First-principles data

We ran r2SCAN on alpha-NiS in P63/mmc (at 10 GPa) and found that its N(E) within ~0.2 eV of E_F is 0.586 states/eV per atom, its average Fermi velocity is 3.633 10⁵ m/s, its polarization-averaged intraband plasma energy is 4.602 eV, its ħω_p,ab is 3.918 eV, its unscreened plasma frequency along c is 5.731 eV and its orientationally averaged ρλ figure of merit is 11.04 10⁻¹⁶ Ω m². When L12 TiZn3 is calculated with PBE, the N(E) within ~0.2 eV of E_F is 0.807 states/eV per atom and the average Fermi velocity is 3.553 10⁵ m/s. We ran LDA on Ni1 Ru1 Si2 Ti1 in I-4m2 and found that its N(E) within ~0.2 eV of E_F is 0.565 states/eV per atom. We ran PBEsol on Mo1 P3 Ta1 W1 in P3m1 and found that its N(E) within ~0.2 eV of E_F is 0.429 states/eV per atom, its G_VRH is 139.1 GPa, its E_Hill is 348.6 GPa, its elastic modulus C11 is 344.1 GPa, its elastic modulus C12 is 138.5 GPa and its elastic modulus C13 is 178.7 GPa. We ran PBEsol on AlB2-type NbB2 and found that its N(E) within ~0.2 eV of E_F is 0.335 states/eV per atom, its average Fermi velocity is 8.300 10⁵ m/s, its polarization-averaged intraband plasma energy is 8.523 eV, its ħω_p,ab is 8.414 eV, its unscreened plasma frequency along c is 8.738 eV and its orientationally averaged ρλ figure of merit is 6.014 10⁻¹⁶ Ω m². When Ga2 Li3 in R-3m is calculated with PBE, the N(E) within ~0.2 eV of E_F is 0.181 states/eV per atom, the polarization-averaged intraband plasma energy is 5.719 eV, the ħω_p,ab is 5.926 eV, the unscreened plasma frequency along c is 5.282 eV, the orientationally averaged ρλ figure of merit is 15.27 10⁻¹⁶ Ω m² and the resistivity–mean free path product in the basal plane is 14.24 10⁻¹⁶ Ω m². When Heusler TiNi2Ga is calculated with LDA, the N(E) within ~0.2 eV of E_F is 0.807 states/eV per atom, the average Fermi velocity is 2.973 10⁵ m/s, the G_VRH is 59.84 GPa, the E_Hill is 163.6 GPa, the elastic modulus C11 is 238.3 GPa and the elastic modulus C12 is 188.4 GPa. When C1 Ge2 Si1 in P-4m2 (under uniaxial strain of -3% in the [001] direction, other dimensions fixed) is calculated with PBE+D3, the N(E) within ~0.2 eV of E_F is 0.042 states/eV per atom, the elastic strain energy is 9.550 meV per atom and the stress along the uniaxial loading direction (positive for tension) is -6.196 GPa. When α-Ti in P6_3/mmc (biaxially strained by +1.6% in the (0001) plane) is calculated with r2SCAN, the N(E) within ~0.2 eV of E_F is 0.913 states/eV per atom, the average Fermi velocity is 3.171 10⁵ m/s, the polarization-averaged intraband plasma energy is 3.952 eV, the ħω_p,ab is 3.966 eV, the unscreened plasma frequency along c is 3.926 eV and the orientationally averaged ρλ figure of merit is 11.85 10⁻¹⁶ Ω m². Experiment gives unstrained Ti (P63/mmc) a plasma energy of 2.52 eV (Drude fit by eye to infrared optical constants). When tetragonal YC2 in I4/mmm is calculated with r2SCAN, the N(E) within ~0.2 eV of E_F is 0.243 states/eV per atom, the average Fermi velocity is 9.644 10⁵ m/s, the polarization-averaged intraband plasma energy is 7.004 eV, the ħω_p,ab is 6.431 eV, the unscreened plasma frequency along c is 8.028 eV and the orientationally averaged ρλ figure of merit is 10.52 10⁻¹⁶ Ω m². We ran r2SCAN on Sn1 Y1 Zn1 in P6_3mc (at the lattice parameters of YAuSn) and found that its N(E) within ~0.2 eV of E_F is 0.467 states/eV per atom. We ran LAK on Co2 Si2 Y1 in I4/mmm and found that its N(E) within ~0.2 eV of E_F is 0.362 states/eV per atom. When Hf2 N3 Ti1 in P-3m1 (at the lattice parameters of Hf2ZrN3) is calculated with rev-vdW-DF2, the N(E) within ~0.2 eV of E_F is 0.371 states/eV per atom. When B2 CoAl in Pm-3m is calculated with PBEsol, the N(E) within ~0.2 eV of E_F is 0.488 states/eV per atom, the average Fermi velocity is 3.032 10⁵ m/s, the G_VRH is 120.0 GPa, the E_Hill is 298.9 GPa, the elastic modulus C11 is 305.1 GPa and the elastic modulus C12 is 141.4 GPa. In the lab, CoAl (Pm-3m) shows a Young's modulus of 294 GPa (B2). When Ge1 Mg1 Sc1 in P6_3/mmc is calculated with PBEsol, the N(E) within ~0.2 eV of E_F is 0.462 states/eV per atom, the G_VRH is 49.35 GPa, the E_Hill is 121.4 GPa, the Poisson's ratio (Voigt–Reuss–Hill average) is 0.230, the aggregate compressional wave velocity V_P is 5.772 km s⁻¹ and the transverse sound velocity v_t of the polycrystalline aggregate is 3.417 km s⁻¹. When Al1 Nb1 Rh1 Ru1 in P4mm is calculated with LDA, the N(E) within ~0.2 eV of E_F is 0.654 states/eV per atom and the average Fermi velocity is 3.959 10⁵ m/s. We ran PBEsol on Ag1 Au1 In1 Sn1 in P3m1 (at the lattice parameters of InAuPdSn) and found that its N(E) within ~0.2 eV of E_F is 0.295 states/eV per atom, its average Fermi velocity is 11.22 10⁵ m/s, its polarization-averaged intraband plasma energy is 7.248 eV, its ħω_p,ab is 7.731 eV, its unscreened plasma frequency along c is 6.169 eV and its orientationally averaged ρλ figure of merit is 11.32 10⁻¹⁶ Ω m². When hcp Hf (sheared by +4.5% between the [0001] and [11-20] axes) is calculated with vdW-DF-cx, the N(E) within ~0.2 eV of E_F is 0.810 states/eV per atom, the average Fermi velocity is 3.638 10⁵ m/s, the polarization-averaged intraband plasma energy is 4.200 eV, the orientationally averaged ρλ figure of merit is 13.50 10⁻¹⁶ Ω m², the elastic strain energy is 6.932 meV per atom and the shear stress component is 2.270 GPa. We ran LDA on Pt in Fm-3m (at 2.5 GPa) and found that its N(E) within ~0.2 eV of E_F is 1.716 states/eV per atom and its average Fermi velocity is 4.462 10⁵ m/s. We ran PBE on NbWCN in P3m1 and found that its N(E) within ~0.2 eV of E_F is 0.135 states/eV per atom. When B1 ScSe is calculated with RPBE, the N(E) within ~0.2 eV of E_F is 0.674 states/eV per atom, the average Fermi velocity is 6.025 10⁵ m/s, the polarization-averaged intraband plasma energy is 5.684 eV and the orientationally averaged ρλ figure of merit is 9.766 10⁻¹⁶ Ω m². When YNi2Si2 in I4/mmm is calculated with LDA, the N(E) within ~0.2 eV of E_F is 0.600 states/eV per atom. We ran AM05 on TaMo3 in Pm-3m and found that its N(E) within ~0.2 eV of E_F is 1.557 states/eV per atom and its average Fermi velocity is 3.363 10⁵ m/s. When Al3 Pt2 in P-3m1 (at a pressure of 10 GPa) is calculated with r2SCAN, the N(E) within ~0.2 eV of E_F is 0.161 states/eV per atom, the polarization-averaged intraband plasma energy is 5.685 eV, the ħω_p,ab is 6.222 eV, the unscreened plasma frequency along c is 4.421 eV, the orientationally averaged ρλ figure of merit is 16.66 10⁻¹⁶ Ω m² and the resistivity–mean free path product in the basal plane is 13.89 10⁻¹⁶ Ω m².